Crystal & Space group & Case & lab value & Theory & Remark & Result \\
\hline
Sn$_{2}$Zn$_{3}$O$_{7}$ & Cmc2$_{1}$, No. 36 & neutral hydrogen interstitial defect (H$_{i}$), 48-site supercell, all Δμ = 0 relative to the elemental phases & - & N12 & doubtful: it includes the strain energy of another functional's geometry & defect formation enthalpy ΔH$_{f}$ 0.51 eV \\
Mn3Co4Ga & I4/mmm & - & - & r2SCAN & - & volume per atom 11.4 A^3/atom \\
SnCo$_{2}$Ti & P4/mmm, No. 123 & - & SnCo2Ti (Fm-3m): volume = 14.02 Å³/atom (diffraction) & PBEsol & - & volume per atom 13.7 A^3/atom \\
SrTeO$_{3}$ & P2$_{1}$/c, No. 14 & substitutional gallium on the tellurium site (Ga$_{Te}$), 1 in every 8 substituted & - & HSE06 & - & lattice constant a 6.764 Å; b-axis length 7.229 Å; cell parameter along the c axis 8.635 Å; mean distance between the dopant and its 3 nearest neighbours 1.798 Å; change in cell volume per atom -0.817 % \\